Simulation summary

TiSi$_{3}$O$_{8}$ (P3), external pressure of 1.5 GPa by r²SCAN => calculated minimum direct band gap 4.939 eV
Hf$_{3}$Ge$_{3}$N$_{8}$ (Imm2) by HSEsol => calculated minimum direct band gap 2.123 eV
Bi$_{2}$Se$_{3}$, freestanding sheet by HSE06@PBE => calculated minimum direct band gap 1.749 eV
TiO2 (P3221) by RPBE => calculated minimum direct band gap 3.563 eV [measured: TiO2 (anatase, I41/amd): smallest direct gap = 3.98 eV (experiment quoted from earlier work)]
AlInS$_{3}$ (R3c), shear strain of +3% between the [11$\bar{2}$0] and [0001] directions by HSE06@PBE => calculated minimum direct band gap 2.434 eV
SbFeO$_{2}$F$_{2}$ (C2/c), under biaxial strain of +2% in the (100) plane by DFT-LDA => calculated minimum direct band gap 0.701 eV
Cs2Cu2TiSe4 (P42/mcm), -3% biaxial strain in the (001) plane by HSE => calculated minimum direct band gap 2.454 eV
ordered Mg$_{0.5}$Cd$_{0.5}$Cl$_{2}$, freestanding sheet, in-plane strain: +1.5%, biaxial by revPBE+D3(BJ) => calculated minimum direct band gap 4.506 eV
Cu2LiScF6 (Fm-3m), at 6 GPa by GGA-PBE (remark: doubtful: the gap is so narrow that the bands may be crossed or inverted) => calculated minimum direct band gap 0.181 eV
Al2AsSb (P3m1) by HSE => calculated minimum direct band gap 1.014 eV
w-BN by PBEsol+D3(BJ) => calculated minimum direct band gap 8.254 eV [measured: BN (hexagonal (h-BN), P63/mmc): smallest direct gap = 6.45 eV (film, doped, 300 K, photocurrent excitation spectroscopy)]
ordered Zr$_{0.5}$Hf$_{0.5}$SSe (P$\bar{3}$m1) by vdW-DF => calculated minimum direct band gap 1.059 eV